{"compound": "c-BN", "system": "+2.4% uniaxial strain along [001]", "experiment": "unstrained BN (F-43m): volume = 5.91 Å³/atom (diffraction)", "method": "DFT-PBEsol", "volume per atom [Å^3/atom]": 5.9}
{"compound": "hexagonal ordered Mg0.5Zn0.5S0.5Se0.5", "space_group": "P6_3mc, no. 186", "system": "at 1 GPa", "method": "PET-OMat-S (machine-learned potential)", "volume per atom [Å^3/atom]": 23.0}
{"compound": "trigonal ordered Hg0.75Zn0.25S0.75Se0.25", "space_group": "P3m1, no. 156", "method": "mTASK", "effective mass of electrons [m_0]": 0.08}
{"compound": "HfV2O4", "space_group": "I41/amd", "method": "hybrid DFT (HSE06)", "E_f [eV atom⁻¹]": -2.93}
{"compound": "tetragonal NiCu5Pt2", "space_group": "I4/mmm, no. 139", "system": "-2% biaxial strain in the (100) plane", "method": "PET-OMAD-S (machine-learned potential)", "remark": "without LO-TO splitting", "highest-frequency Γ mode without LO–TO splitting [cm^-1]": 277}
{"compound": "tetragonal ordered Sr0.5Ca0.5F2", "space_group": "P4/mmm, no. 123", "method": "DFT (r2SCAN)", "highest Γ-point phonon frequency of the simulation cell [cm^-1]": 384.6, "enthalpy of mixing ΔH_mix from the Fm-3m end members CaF2 and SrF2 [meV/atom]": 16.16}
{"compound": "orthorhombic AgIr2Sc3", "space_group": "Cmmm, no. 65", "method": "DFT (r2SCAN)", "volume per atom [Å^3/atom]": 17.5}
{"compound": "orthorhombic Na3PS4", "space_group": "Pmn2_1, no. 31", "system": "on the lattice of Ag3PS4", "experiment": "unstrained Na3PS4 (P-421c): band gap = 4.05 eV (powder, UV-vis diffuse reflectance)", "method": "DFT (r2SCAN)", "calculated smallest direct gap [eV]": 2.866}
{"compound": "hexagonal SnNiO2", "space_group": "P6_3/mmc, no. 194", "method": "DFT-PBEsol", "remark": "not the ground state; doubtful", "elastic stiffness constant C44 [GPa]": 34.89, "VRH Poisson's ratio": 0.362, "speed of sound (longitudinal, polycrystalline) [km s⁻¹]": 5.518, "transverse acoustic velocity v_T in polycrystalline form [km s⁻¹]": 2.567, "Debye temperature from elastic constants [K]": 371.9}
{"compound": "tetragonal ZrTi4N4", "space_group": "I4/m, no. 87", "method": "hybrid DFT (HSE06)", "calculated band-gap energy [eV]": 0.00}
{"compound": "tetragonal ordered FeNi2Mg0.5Hg0.5N", "space_group": "I4/mmm, no. 139", "method": "hybrid DFT (HSE06)", "maximum local spin moment [μB]": 2.993}
{"compound": "CuSn2Sb", "space_group": "R3m", "method": "hybrid DFT (HSE06)", "calculated band-gap energy [eV]": 0.00}
{"compound": "FeNaCs2Cl6 double perovskite", "system": "+0.75% shear strain between [001] and [110]", "method": "hybrid DFT (HSE06)", "mean nearest-neighbour distance [Å]": 2.701, "minimum first-shell coordination distance d_min of Cs [Å]": 3.688, "maximum first-shell bond length around cesium [Å]": 3.713}
{"compound": "PdPt7In4", "space_group": "P-1", "method": "hybrid DFT (HSE06)", "volume per atom [Å^3/atom]": 16.6}
{"compound": "rhombohedral ordered HgS0.75Se0.125Te0.125", "space_group": "R3m, no. 160", "system": "on the lattice of Cd8S6SeTe", "method": "HSEsol", "calculated band-gap energy [eV]": 0.00}
{"compound": "h-Al2Ti", "method": "PBEsol+DMFT", "highest long-lived on-site d-electron moment in the paramagnetic (PM) phase [μB]": 0.122, "max. instantaneous d moment [μB]": 1.651, "quasiparticle mass enhancement 1/Z": 1.154}
{"compound": "Cs3Au2I", "space_group": "Immm", "method": "PET-OMat-S (machine-learned potential)", "remark": "without LO-TO splitting", "highest-frequency Γ mode without LO–TO splitting [cm^-1]": 70}
{"compound": "tetragonal Ag3NaBr3I", "space_group": "P4/mmm, no. 123", "method": "hybrid DFT (HSE06)", "remark": "doubtful: the cell and its end members may not have kept one structure", "enthalpy of mixing ΔH_mix from the Pm-3m end members Na4Br3I and Ag4Br3I [meV/atom]": 7.082}
{"compound": "tetragonal Ga2InYN4", "space_group": "I-4, no. 82", "system": "-1.2% biaxial strain in the (001) plane", "method": "DFT (r2SCAN)", "a-axis length [Å]": 4.832, "cell parameter along the c axis [Å]": 9.445, "volumetric mass density [g/cm3]": 6.012, "mean nearest-neighbour distance [Å]": 2.022, "minimum first-shell coordination distance d_min of In [Å]": 2.175, "maximum first-shell bond length around indium [Å]": 2.175}
{"compound": "kesterite SnZnCu2S4", "experiment": "volume = 20.02 Å³/atom (293 K, diffraction)", "method": "PET-OMAD-S (machine-learned potential)", "volume per atom [Å^3/atom]": 19.4}
{"compound": "tetragonal GaCuCl4", "space_group": "I-4, no. 82", "system": "+2% biaxial strain in the (001) plane", "method": "DD-r2SCANH", "calculated smallest direct gap [eV]": 5.673}
{"compound": "monoclinic PbTl2HgCl4", "space_group": "C2/m, no. 12", "system": "-1% biaxial strain in the (100) plane", "method": "r2SCAN0", "calculated smallest direct gap [eV]": 4.083}
{"compound": "tellurobismuthite (Bi2Te3)", "system": "at 3 GPa", "experiment": "Bi2Te3 (R-3m) at ambient pressure: thermal conductivity = 1.6 W/(m K) (298 K, lattice part), thermal conductivity = 1.29 W/(m K) (single crystal, along c); Bi2Te3 (rhombohedral, R-3m) at ambient pressure: thermal conductivity = 1.5 W/(m K) (in the basal plane, approximate value)", "method": "PET-OMAD-S+D3(BJ) (machine-learned potential)", "lattice thermal conductivity (κ_xx + κ_yy + κ_zz)/3 at 300 K [W/mK]": 4.552, "300 K lattice thermal conductivity (LTC) transverse to the c axis [W/mK]": 4.101, "lattice thermal conductivity parallel to c (300 K) [W/mK]": 5.455, "κ_l,avg (300 K, no isotope scattering) [W/mK]": 4.600}
{"compound": "rhombohedral ZrSi5C6", "space_group": "R3, no. 146", "method": "DD-r2SCANH", "calculated band-gap energy [eV]": 2.10}
{"compound": "CrVO4-type InPO4", "method": "DFT (r2SCAN)", "Debye temperature from elastic constants [K]": 502.1}
{"compound": "orthorhombic AlCsH2", "space_group": "Cmcm, no. 63", "method": "DFT-PBEsol", "remark": "without LO-TO splitting", "highest-frequency Γ mode without LO–TO splitting [cm^-1]": 1580}
{"compound": "trigonal VSi5C6", "space_group": "P3m1, no. 156", "method": "DFT-PBEsol", "volume per atom [Å^3/atom]": 10.5}
{"compound": "rhombohedral RhCsSe2", "space_group": "R-3m, no. 166", "method": "vdW-DF3-opt2", "calculated band-gap energy [eV]": 0.75}
{"compound": "orthorhombic Bi2O2Se", "space_group": "Immm, no. 71", "method": "DFT-PBEsol", "calculated smallest direct gap [eV]": 1.143}
{"compound": "orthorhombic KSe", "space_group": "Cmce, no. 64", "method": "DFT (r2SCAN)", "static dielectric constant κ": 6.5}
{"compound": "orthorhombic CuBaAs2", "space_group": "Cmcm, no. 63", "method": "SevenNet-l3i5 (machine-learned potential)", "remark": "without LO-TO splitting", "highest-frequency Γ mode without LO–TO splitting [cm^-1]": 169}
{"compound": "Ga2AlPSb2", "space_group": "I-4m2", "system": "on the lattice of Ga2AlAsSb2", "method": "DFT-PBEsol", "frequency of the lowest Γ-point optical mode (negative values denote imaginary frequencies) [cm^-1]": 44.25}